With DFT-r2SCAN, we obtain for orthorhombic Y2PdSn6 [Cmmm, #65] an average volume per atom of 25 Å^3/atom.

With DFT-r2SCAN, we obtain for orthorhombic TaNb2Ge6 [C222, #21] (slab: large) (remark: −2.11 eV on another face) a Cl adsorption energy (r2SCAN) of -1.85 eV.

Calculations on monoclinic RbKHfO2(O2) [P21/c, #14] with DFT-r2SCAN yield a formation enthalpy of -2.3 eV atom⁻¹.

Calculations on hexagonal PbNiO3 [P63/mmc, #194] with r²SCAN+U yield a ρ_calc of 8.54 g cm⁻³ and an energy relative to competing phases of 225 meV atom⁻¹.

With DFT-r2SCAN, we obtain for hexagonal Hf2Pd7Pt6 [P63/mcm, #193] a shear modulus μ of 68 GPa and a Young's modulus of elasticity of 185 GPa.

With DFT-r2SCAN, we obtain for orthorhombic LaAlN2 [Pnma, #62] a bulk elastic modulus of 132 GPa.

Calculations on triclinic Cs6TlPb5Br18(232) [P-1, #2] with r²SCAN+rVV10 yield a γ_surf of 0.2 J/m2.

With DFT-r2SCAN, we obtain for trigonal Ni25Si9 [P-3, #147] a magnetic moment of 0.0 μB/atom.

With DFT-r2SCAN, we obtain for Ti33Ge2Si13 [F222] a formation enthalpy of -0.6 eV atom⁻¹.

Calculations on tetragonal CoFeN [P4mm, #99] with DFT-r2SCAN yield a ρ_calc of 7.24 g cm⁻³, an energy relative to competing phases of 200 meV atom⁻¹, an E_coh per atom of 4.68 eV atom⁻¹ and a density of states at the Fermi energy of 0.52 per eV per atom.

Calculations on tetragonal Mg11Zn4CrS16(301) [I4/mmm, #139] with DFT-r2SCAN yield a γ_surf of 0.6 J/m2.

Calculations on hexagonal Ta4IrC3(0001) [P63/mmc, #194] with DFT-r2SCAN yield a γ_surf of 2.5 J/m2.

With DFT-r2SCAN, we obtain for monoclinic AgSnF5 [C2/c, #15] a formation enthalpy of -2.3 eV atom⁻¹.

Calculations on orthorhombic Mn2Cu2Sn3(001) [Pnma, #62] (slab: large) with RPBE yield a hydrogen adsorption energy calculated with the RPBE functional of -0.11 eV, a sulfur adsorption energy calculated with the RPBE functional of -0.90 eV and a difference in energy of adsorption (H minus S) at the GGA-RPBE level of 0.80 eV.

Calculations on GaTeI [Pnnm] with r²SCAN+D4 yield an energy cost of exfoliation per unit area (ΔE_exf) of 11.4 meV/Å².

Calculations on the (103) surface of ZnAl2Se4 [I-4] with r²SCAN+rVV10 yield a γ_surf of 0.8 J/m2.

Calculations on rhombohedral Y2Os3Ir [R-3m, #166] with DFT-r2SCAN yield an average volume per atom of 18 Å^3/atom.

With DFT-r2SCAN, we obtain for trirutile Bi2MgO6 (element: O, face: (1 1 0)) an O vacancy formation energy E_vac at the surface of -0.66 eV.

With DFT-r2SCAN, we obtain for hexagonal CsNb6W3Si18N36 [P-6m2, #187] (remark: the magnetic order is undecided) a magnetic moment of 0.0 μB/atom.

Calculations on orthorhombic MnRhGe [Pnma, #62] with DFT-r2SCAN yield a maximum local moment m_max of 3.90 μB, a magnetic polarization J of 1.02 T, an absolute DOS spin polarization at E_F of 3 % and a lowest energy among non-FM spin configurations, referenced to FM of 26 meV per magnetic atom.

Calculations on the (110) surface of La8Pd9Se12 [I-42d] with DFT-r2SCAN (remark: perhaps lowered by a distortion) yield a γ_surf of 0.8 J/m2.

Calculations on SrAlSi [P-6m2] with DFT-r2SCAN yield a bulk elastic modulus of 56 GPa.

With G0W0@r²SCAN, we obtain for ZnGe2I6 [P-3m1] (start: r²SCAN) a smallest direct quasiparticle gap from G0W0 on top of r2SCAN of 3.24 eV and a r2SCAN-based G0W0 direct–fundamental gap difference of 0.58 eV.

With r²SCAN+rVV10, we obtain for orthorhombic Ba2PdH4 [Pnma, #62] a computed direct band gap of 1.93 eV.

Calculations on monoclinic TlBi8Ga14IrO36 [P2, #3] with r²SCANh yield an average volume per atom of 13 Å^3/atom.

With DFT-r2SCAN, we obtain for cubic BaF2 [Fm-3m, #225] an average volume per atom of 20 Å^3/atom. In the lab, BaF2 (Fm-3m) shows a volume of 19.86 Å³/atom (diffraction).

With DFT-r2SCAN, we obtain for ZnFeCr4O8 [F-43m] (remark: the magnetic order is undecided) a magnetic moment of 0.1 μB/atom.

Calculations on orthorhombic Zr2InC(010) [Cmcm, #63] with DFT-r2SCAN yield a work function φ of 4.6 eV.

With DFT-r2SCAN, we obtain for CaGe3 [Cmcm] a magnetic moment of 0.0 μB/atom.

With DFT-r2SCAN, we obtain for monoclinic MgZnBe2Te4 [Pc, #7] an optical dielectric constant calculated with r2SCAN of 6.60.

Calculations on orthorhombic GdMg11Si12O36 [Pmm2, #25] with DFT-r2SCAN yield an average volume per atom of 8 Å^3/atom.

With DFT-PBEsol, we obtain for tetragonal VMo9As8 [P4/m, #83] an average volume per atom of 16 Å^3/atom.